| formula | space group | theory | result |
|---|---|---|---|
| orthorhombic InLaO3 | - | HSE06 | calculated bandgap 4.3 eV |
| Hf2Si3Bi2 | P-1 | r²SCAN+rVV10 | formation energy per atom -0.4 eV/atom |
| SmS | Fm-3m | the Hubbard-I limit (on PBEsol, with multiplets scaled to measurement) | Hubbard-I f-ion valence 3; valence-band-to-f charge-transfer energy in the Hubbard-I approximation 0.5 eV |
| V2Ba2Se5 | Pbam | r2SCAN | atomic volume 28 Å³ per atom |